First-principles data

AgLaBaTe$_{3}$(130) (Cmcm), Ag termination above BaTe, from the bulk band edges by hybrid DFT (HSE06) -> E$_{vac}$ − E$_{VBM}$ 4.57 eV
vanadium oxytrifluoride (VOF$_{3}$) (P2$_{1}$/c), (010) facet, O termination above F and F, from the bulk band edges by r2SCAN+rVV10 -> E$_{vac}$ − E$_{VBM}$ 10.18 eV
rhenium oxytetrafluoride (ReOF$_{4}$) (C2/c), (100) facet, 2 F termination above OF, from the bulk band edges by r2SCAN+rVV10 -> E$_{vac}$ − E$_{VBM}$ 7.13 eV
Ga$_{2}$Sr$_{2}$S$_{5}$(001) (Pbca), half a layer of Sr termination above half a layer of Sr and S, from the bulk band edges by DFT (r2SCAN) -> E$_{vac}$ − E$_{VBM}$ 4.99 eV
NiLa$_{2}$O$_{4}$(101) (I4/mmm), NiO termination above O, from the bulk band edges by r2SCAN+U -> E$_{vac}$ − E$_{VBM}$ 4.52 eV
NbSbF$_{10}$(01-4) (P-1), 4 F (out of 7 F) termination above 3 F (out of 7 F) and Nb$_{2}$Sb$_{2}$F$_{6}$, from the bulk band edges by r2SCAN+rVV10 -> E$_{vac}$ − E$_{VBM}$ 10.93 eV
CaZn$_{3}$C$_{4}$O$_{12}$(10-11) (R32), O termination above O and C, from the bulk band edges by hybrid DFT (HSE06) -> E$_{vac}$ − E$_{VBM}$ 7.65 eV
MoScF$_{6}$(110) (Fm-3m), half a layer of F termination above ScMoF$_{2}$, from the bulk band edges by hybrid DFT (HSE06) -> E$_{vac}$ − E$_{VBM}$ 7.94 eV
AlLaBaO$_{4}$(010) (P2$_{1}$2$_{1}$2$_{1}$), half a layer of La$_{2}$O$_{2}$ termination above BaO, pattern: 1 of 2 that end so, from the bulk band edges by DFT (r2SCAN) -> E$_{vac}$ − E$_{VBM}$ 4.32 eV
La$_{2}$LiHO$_{3}$(001) (Immm), O termination above La, from the bulk band edges by DFT (r2SCAN) -> E$_{vac}$ − E$_{VBM}$ 4.31 eV
ordered BaHf$_{0.75}$Ti$_{0.25}$O$_{3}$(100) (Amm2), BaO termination above HfO$_{2}$, BaO, HfO$_{2}$, BaO and HfO$_{2}$, from the bulk band edges by DFT (r2SCAN) -> E$_{vac}$ − E$_{VBM}$ 3.90 eV
Sn$_{2}$Te$_{5}$(100) (C2/m), SnTe termination above Te, from the bulk band edges by r2SCAN+rVV10 -> E$_{vac}$ − E$_{VBM}$ 4.49 eV
Ga2SiSe (I-42d), (110) surface, ending in Ga over SiSe, from the bulk band edges by hybrid DFT (HSE06) -> E$_{vac}$ − E$_{VBM}$ 5.41 eV
cesium europium bromide (CsEuBr$_{3}$) (Pnma), (001) facet, 2 Br termination above Br, from the bulk band edges by hybrid DFT (HSE06) -> E$_{vac}$ − E$_{VBM}$ 5.27 eV
γ-In2Se3 (P61), (11-20) surface, ending in Se over Se and In6Se6, from the bulk band edges by r2SCAN+rVV10 -> E$_{vac}$ − E$_{VBM}$ 6.15 eV
type-I clathrate silicon(100) (Pm-3n), 2 Si termination above 4 Si, from the bulk band edges by hybrid DFT (HSE06) -> E$_{vac}$ − E$_{VBM}$ 5.72 eV; vs experiment: Si (diamond, Fd-3m): ionisation energy 5.3 eV (single crystal, (100) face, clean 2x1 reconstructed surface)
potassium tetrachlorocobaltate (K$_{2}$CoCl$_{4}$) (P2$_{1}$/c), (001) facet, K termination above Cl, from the bulk band edges by hybrid DFT (HSE06) -> E$_{vac}$ − E$_{VBM}$ 6.42 eV
double perovskite WMnBa2O6, (110) facet, top layer 2 O, then Ba2MnWO2, from the bulk band edges by hybrid DFT (HSE06) -> E$_{vac}$ − E$_{VBM}$ 5.84 eV
Ca$_{2}$BaSb$_{2}$(10-11) (P-3m1), Ca termination above Sb, from the bulk band edges by r2SCAN+rVV10 -> E$_{vac}$ − E$_{VBM}$ 3.62 eV
Ag7PS6 (P213), (111) surface, ending in 3 S over 6 Ag, 3 Ag, 3 Ag (out of Ag3S) and 4 S, from the bulk band edges by DFT (r2SCAN) -> E$_{vac}$ − E$_{VBM}$ 5.54 eV
Ge5Si11 (Cm), (112) surface, ending in Ge2Si6 over Ge3Si5, from the bulk band edges by hybrid DFT (HSE06) -> E$_{vac}$ − E$_{VBM}$ 5.25 eV
thorium(IV) nitride (Th$_{3}$N$_{4}$) (R-3m), (10-11) facet, N termination above Th, from the bulk band edges by hybrid DFT (HSE06) -> E$_{vac}$ − E$_{VBM}$ 3.00 eV
orthorhombic antimony selenide(101), Se termination above Se, from the bulk band edges by hybrid DFT (HSE06) -> E$_{vac}$ − E$_{VBM}$ 5.94 eV; vs experiment: Sb2Se3 (orthorhombic, Pbnm setting, Pnma): ionisation energy 5.13 eV ((100) face, XPS valence band edge and secondary electron cut-off)
Y$_{2}$OS$_{2}$(001) (P2$_{1}$/c), S termination above S and O, from the bulk band edges by DFT (r2SCAN) -> E$_{vac}$ − E$_{VBM}$ 6.38 eV